Simulation summary

* ScNbO4 (Pnc2), wavelength: 193: HSE06 with independent particles HSE06 absorption coefficient at 193 nm 67.56 per μm, electronic contribution to the relative permittivity from HSE06 bands at the independent-particle level 4.42, V_d (HSE06 bands) 31.8
* tellurium(IV) oxide (P4_12_12), wavelength: 193: HSE06 with independent particles HSE06 absorption coefficient at 193 nm 59.40 per μm, electronic contribution to the relative permittivity from HSE06 bands at the independent-particle level 3.74, V_d (HSE06 bands) 26.1 [observed: TeO2 (alpha, tetragonal paratellurite, P41212): electronic permittivity 5.38 (single crystal, along c, 300 K, FT-IR reflectance)]
* Tl3MoF6 (C2/m), wavelength: 193: HSE06 with independent particles HSE06 absorption coefficient at 193 nm 73.47 per μm, electronic contribution to the relative permittivity from HSE06 bands at the independent-particle level 3.26
* Li2CoFeO4 (P2/m), wavelength: 193: HSE06 with independent particles HSE06 absorption coefficient at 193 nm 90.07 per μm, electronic contribution to the relative permittivity from HSE06 bands at the independent-particle level 4.41, V_d (HSE06 bands) 19.1
* Bi8SiF6 (P1), wavelength: 193: HSE06 with independent particles HSE06 absorption coefficient at 193 nm 115.50 per μm, electronic contribution to the relative permittivity from HSE06 bands at the independent-particle level 11.18
* bismuth chromite (R3c), wavelength: 193: HSE06 with independent particles HSE06 absorption coefficient at 193 nm 91.22 per μm, electronic contribution to the relative permittivity from HSE06 bands at the independent-particle level 5.71, V_d (HSE06 bands) 20.3
* hafnium oxysulfide (P4/nmm), wavelength: 193: HSE06 with independent particles HSE06 absorption coefficient at 193 nm 133.43 per μm, electronic contribution to the relative permittivity from HSE06 bands at the independent-particle level 7.41
* scandium orthovanadate (P2/c), wavelength: 193: HSE06 with independent particles HSE06 absorption coefficient at 193 nm 76.97 per μm, electronic contribution to the relative permittivity from HSE06 bands at the independent-particle level 5.42, V_d (HSE06 bands) 17.7
* α-mercury(II) sulfide, wavelength: 193: HSE06 with independent particles HSE06 absorption coefficient at 193 nm 116.62 per μm, electronic contribution to the relative permittivity from HSE06 bands at the independent-particle level 6.30 [observed: electronic permittivity 7.9 (α, along c)]
* MoO3 (R3c), wavelength: 193: HSE06 with independent particles HSE06 absorption coefficient at 193 nm 140.44 per μm, electronic contribution to the relative permittivity from HSE06 bands at the independent-particle level 5.18, V_d (HSE06 bands) 17.1 [observed: MoO3 (Pnma): electronic permittivity 5.7]
* Tl3MoNF5 (P1), wavelength: 193: HSE06 with independent particles HSE06 absorption coefficient at 193 nm 70.74 per μm, electronic contribution to the relative permittivity from HSE06 bands at the independent-particle level 3.71, V_d (HSE06 bands) 21.3
* Hf2IrCuGe2 (I-42d), wavelength: 193: HSE06 with independent particles HSE06 absorption coefficient at 193 nm 155.29 per μm, electronic contribution to the relative permittivity from HSE06 bands at the independent-particle level 16.49
* Sr2AlNbO6 (Fm-3m), wavelength: 193: HSE06 with independent particles HSE06 absorption coefficient at 193 nm 90.20 per μm, electronic contribution to the relative permittivity from HSE06 bands at the independent-particle level 3.99, V_d (HSE06 bands) 33.6